Computed values

* trigonal In2GaSe2S2 [P3m1, No. 156], at 2 GPa: PBE+D3(BJ) density of states within about 0.2 eV of the Fermi level 0.447 states/eV per atom
* cubic RbPb2O6I [Fm-3m, No. 225]: PBEsol (remark: doubtful) hole mass (harmonic mean over directions) 2.684 m_e
* rhombohedral GaAlO3 [R-3, No. 148], at 3 GPa: HSE06@PBE theoretical smallest direct gap 6.109 eV; vs experiment: GaAlO3 (alloy, R-3c): band gap = 6.45 eV (film, XPS energy-loss onset)
* tetragonal PbTiO3 [P4mm], +1.5% uniaxial strain along [110]: GW (G0W0@LDA) theoretical band gap 3.1 eV
* trigonal Ga3NPAs [P3m1, No. 156]: PBEsol volume 18 Å³/atom
* delta-NbH2: PET-OMat-S (machine-learned potential) shear modulus (Hill average) 74.37 GPa, Young's modulus (Hill average) 197.7 GPa, elastic constant C11 272.6 GPa, elastic constant C12 153.2 GPa, elastic constant C44 86.12 GPa, Poisson's ratio (Hill average) 0.329
* rhombohedral Fe6TeSe5 [R3, No. 146], at 4 GPa: PBE change in volume -6.052 %
* tetragonal InSnTe2 [P4/mmm, No. 123]: vdW-DF-cx theoretical band gap 0.0 eV
* hexagonal Ir11Ni [P-6m2, No. 187], at 6 GPa: PET-OMAD-S (machine-learned potential) (remark: without LO-TO splitting) top optical phonon 273 cm-1
* cubic Al4Sb3P [P-43m, No. 215]: PBEsol shear modulus (Hill average) 31.82 GPa, Young's modulus (Hill average) 81.14 GPa, elastic constant C11 89.67 GPa, elastic constant C12 45.32 GPa, elastic constant C44 40.54 GPa
* TaZrN2 [P4/mmm]: PBE density of states within about 0.2 eV of the Fermi level 0.399 states/eV per atom
* ScTiO3 [R-3c]: LDA density of states within about 0.2 eV of the Fermi level 0.599 states/eV per atom, spin polarisation near the Fermi level 36.58 %, largest spin moment on one atom 0.404 μB